Calculated properties

(11-20) AuBa2Mg surface in R3m, 14.2 Å thin film by HISS => calculated band gap 0.00 eV
(100) Ni3V surface in Pmmn, 8.1 Å thin film by HSE12 => calculated band gap 0.00 eV
(110) NiO4V surface in C2/c, 13.6 Å thin film by PBEsol+DMFT (remark: doubtful: the run may have ended in a false, metastable or unconverged electronic or spin state) => calculated band gap 0.00 eV
(100) Mg2S2SeZn surface in Cmc2_1, 11.9 Å thin film by PBEsol => calculated band gap 2.74 eV
(010) La2SiZn surface in P2_1/m, 10.3 Å thin film by HSE06 => calculated band gap 0.00 eV
Ba3GeO9Si2 in R-3m by GW (G0W0 from r2SCAN) => calculated band gap 5.77 eV
NbTaVW9 in Imm2 by r²SCAN => calculated band gap 0.00 eV
(10-11) HfN4Sc4 surface in R-3m, 8.2 Å thin film by HSE03 => calculated band gap 0.00 eV
Sr2CuGaO3S in P4/nmm, (100) surface, 7.7 Å film by HSE12 => calculated band gap 1.59 eV [experiment: bulk Sr2CuGaO3S (P4/nmm): band gap 2.43 eV (powder, diffuse reflectance)]
Cl6GeScTl in P312 by HSE06 => calculated band gap 4.29 eV
SbP in R3m by LDA => calculated band gap 0.00 eV
Hf2Te6Ti in R-3 by PBEsol => calculated band gap 0.00 eV